DFT results

Ga6As5Sb (R3, rhombohedral), Al(Ga) (site 3 of 4), sublattice concentration 1/12
functional: PBEsol
a-axis length: 7.006 Å
c: 20.01 Å
average distance from the dopant site to its 4 nearest neighbors: 2.490 Å
atomic volume change ΔΩ/Ω0: 0.109 %

ordered Mg0.5Zn0.5O (C2/m, monoclinic)
functional: PBEsol
a-axis length: 9.955 Å
unit-cell parameter b: 3.002 Å
c: 8.477 Å

Sn2AuPt (P-3m1, trigonal), In(Sn), sublattice concentration 1/18
functional: PBE
a-axis length: 4.286 Å
c: 5.581 Å
average distance from the dopant site to its 6 nearest neighbors: 2.856 Å
atomic volume change ΔΩ/Ω0: -0.158 %

Ni4Ti3 (R-3, rhombohedral), Cu(Ni) (12-fold site), sublattice concentration 1/16
functional: PBE
a-axis length: 11.28 Å
c: 5.059 Å
average distance from the dopant site to its 12 nearest neighbors: 2.686 Å
atomic volume change ΔΩ/Ω0: 0.496 %

CrHf4N5 (I4/m, tetragonal), C(N) (next to 2 Cr and 4 Hf), sublattice concentration 1/15
functional: PBEsol
a-axis length: 7.004 Å
c: 4.455 Å
average distance from the dopant site to its 6 nearest neighbors: 2.193 Å
atomic volume change ΔΩ/Ω0: 0.432 %

alpha-AlF3
functional: PBEsol
a-axis length: 4.941 Å
c: 12.58 Å
observed: a = 4.931, c = 12.446 Å (powder X-ray diffraction)

PtNiSi2 (Pmc21)
functional: PBEsol
a-axis length: 3.429 Å
unit-cell parameter b: 5.785 Å
c: 5.372 Å
density: 9.659 g/cm^3
mean distance to the closest neighbouring atom: 2.316 Å
smallest interatomic separation: 2.295 Å

As2S3 (P-1, triclinic)
functional: PBE+D3(BJ)
a-axis length: 5.799 Å
unit-cell parameter b: 8.528 Å
c: 9.991 Å
density: 3.456 g/cm^3
mean distance to the closest neighbouring atom: 2.282 Å
average layer-to-layer distance: 4.782 Å
observed: a = 5.758, b = 8.717, c = 10.268 Å (single crystal, single-crystal X-ray diffraction, on the paper's own axes); As2S3 (auripigment (orpiment), P21/c): density 3.49 g/cm³